- Zr2TaNbGe2 [Immm], +3% biaxial strain in the (001) plane, other dimensions held: r2SCAN meta-GGA lowest optical phonon at the zone centre (negative if imaginary) 108.1 cm⁻¹
- Rb2K3AgO2Te [Pmm2], +3% biaxial strain in the (100) plane: MACE-MPA-0 (machine-learned potential) energy relative to the unstrained cell 8.217 meV/atom, mean in-plane stress, positive in tension 1.252 GPa
- Cs2PdF3Cl [Amm2, orthorhombic]: HISS calculated smallest direct gap 5.048 eV
- CuMn2InS4 [I-42m, tetragonal], at the lattice parameters of CuMn2InSe4: HSE06 hybrid DFT mean distance to the nearest neighbour 2.533 Å, mean distance from the S site to its 4 nearest neighbours 2.544 Å
- GeSn2 [P3m1], +1.5% uniaxial strain along [0001]: r2SCAN meta-GGA lowest optical phonon at the zone centre (negative if imaginary) 27.08 cm⁻¹
- In5GaAs6 [C222]: DFT (PBEsol) shear modulus (Hill average) 27.86 GPa, Young's modulus (Hill average) 71.95 GPa, Poisson's ratio (Hill average) 0.291, Vickers hardness (empirical estimate) 4.207 GPa, longitudinal speed of sound in a polycrystal 4.125 km/s, transverse speed of sound in a polycrystal 2.239 km/s
- Cd2Zn3SSe4 [R3m], -4.5% biaxial strain in the (11-20) plane: WC calculated smallest direct gap 0.648 eV
- RbICl2 [P63/mmc]: r²SCAN+SOC formation energy -1.31 eV/atom [experiment: RbICl2 (Pnma): formation enthalpy -491.3 kJ/mol (powder, reaction calorimetry with aqueous silver nitrate)]
- LaAlF6 [Fm-3m, cubic]: HSE06 hybrid DFT volume 17.7 Å³/atom
- Na2CdI4 [Cmmm, orthorhombic]: DFT (PBEsol) volume 36.0 Å³/atom
- MgPt5P [P4/mmm, tetragonal]: DFT-LDA density of states within about 0.2 eV of the Fermi level 0.410 states/eV per atom
- La2Al2Se3S [Pm, monoclinic]: HSE06 hybrid DFT calculated band gap 1.24 eV
- WPt2 [Cmcm, orthorhombic]: HISS calculated band gap 0.00 eV
- CaMgZn2Al [I-4m2], -0.75% biaxial strain in the (001) plane: r2SCAN meta-GGA calculated band gap 0.00 eV
- Fe2Co3Pt [P4mm, tetragonal]: PBEsol+DMFT largest lasting moment of a d shell in the paramagnet 2.403 μB, largest instantaneous moment of a d shell 2.700 μB
- CsLaMo2O8 [P-3m1, trigonal]: BEEF-vdW lowest optical phonon at the zone centre (negative if imaginary) 32.68 cm⁻¹
- MgNi2Al [P63/mmc, hexagonal]: DFT (PBEsol) density of states within about 0.2 eV of the Fermi level 0.575 states/eV per atom, shear modulus (Hill average) 53.14 GPa, Young's modulus (Hill average) 136.7 GPa, elastic constant C11 218.0 GPa, elastic constant C12 91.60 GPa, elastic constant C13 58.62 GPa
- Ti2WAl3 [P-3m1, trigonal]: PET-OMAD-S (machine-learned potential) (remark: without LO-TO splitting) highest zone-center phonon 392 cm-1
- CdZnIn4O8 [R3m, rhombohedral], +0.8% isotropic strain within the (0001) plane: HSE06 hybrid DFT volume 13.3 Å³/atom
- Ga2Al2Te3O3 [Cm, monoclinic]: rVV10 mean distance from the O site to its first shell of neighbours 1.945 Å
- 1T-niobium diselenide: GFN1-xTB (tight binding) volume 17.3 Å³/atom [experiment: NbSe2 (P-6m2): volume 22.24 Å³/atom (diffraction)]
- lithium indium telluride [P-3m1, trigonal], at 2 GPa: HSE06 hybrid DFT volume 25.6 Å³/atom
- Cd2Zn3O5 [I-4m2, tetragonal]: r2SCAN meta-GGA lowest optical phonon at the zone centre (negative if imaginary) 47.15 cm⁻¹, mean lattice thermal conductivity at 300 K 13.32 W/(m K), lattice thermal conductivity across the c axis at 300 K 16.43 W/(m K), mean lattice thermal conductivity at 300 K with a single isotope of each element 14.06 W/(m K)
- Zn4SSe3 [P-43m, cubic], at 4 GPa: AM05 volume 21.1 Å³/atom